Computed values

Calculations on BaHfP₂ (space group C2/m, no. 12) with optB88-vdW yield a density of states within about 0.4 eV of the Fermi energy of 0.206 states/eV per atom.

With PBEsol, we obtain for Ag₃Cu₂V (space group P4/mmm, no. 123) (remark: not the ground state; doubtful) a formation energy from the elements of 0.21 eV atom⁻¹.

Calculations on beta-InSe (space group P63/mmc) (+2% uniaxial strain along [1-100], other dimensions held) with r2SCAN+D3(BJ) (remark: without LO-TO splitting) yield a highest optical phonon frequency at Γ of 224 1/cm. In experiments on unstrained InSe (P63/mmc), the highest zone-centre phonon is 226.7 cm⁻¹ (single crystal, Raman).

Calculations on Ga2SSe2 (space group I41md) with PBEsol yield a static dielectric constant κ of 8.5.

With r2SCAN, we obtain for Ba2LaBiO6 (space group Fm-3m) (remark: without LO-TO splitting) a highest optical phonon frequency at Γ of 695 1/cm.

Calculations on AgRb₃Te (space group P6₃/m, no. 176) with r2SCAN yield a mass density of 3.711 g/cm3, an average nearest-neighbor distance of 3.333 Å, a lattice constant a of 9.641 Å, a c-axis length of 5.468 Å and an average nearest-neighbor distance at the 4-coordinate Rb site of 3.672 Å.

Calculations on CaCo₃Si₆Sr₂ (space group C2/m, no. 12) with r2SCAN yield an atomic volume of 18.1 A^3/atom.

Calculations on GaTa (space group Cmcm, no. 63) with r2SCAN yield a density of states within about 0.2 eV of the Fermi energy of 0.214 states/eV per atom, a Fermi-surface average of vF of 5.086 10⁵ m/s, a directionally averaged bare plasma frequency of 3.400 eV and a ⟨ρλ⟩ (orientational average) of 26.95 10⁻¹⁶ Ω m².

Calculations on Ag₂Cu₃Pt (space group P2/m, no. 10) with EAM (force field) yield an atomic volume of 14.0 A^3/atom.

Calculations on Hf₅O₃Zr (space group P31m, no. 157) with PBEsol yield an incompressibility of 187 GPa.

Calculations on B₂BaIrRh (space group I-4m2, no. 119) with r2SCAN yield a formation energy from the elements of -0.60 eV atom⁻¹.

Calculations on CoSiZn (space group P2₁/m, no. 11) with MACE-MPA-0 (machine-learned potential) yield a VRH shear modulus G of 59.60 GPa, an isotropic Young's modulus in the Voigt–Reuss–Hill (VRH) scheme of 152.9 GPa, a νH of 0.283, an isotropic aggregate VP of 5.718 km s⁻¹, a speed of sound (shear waves, polycrystal) of 3.146 km s⁻¹ and a ΘD (elastic) of 433.1 K.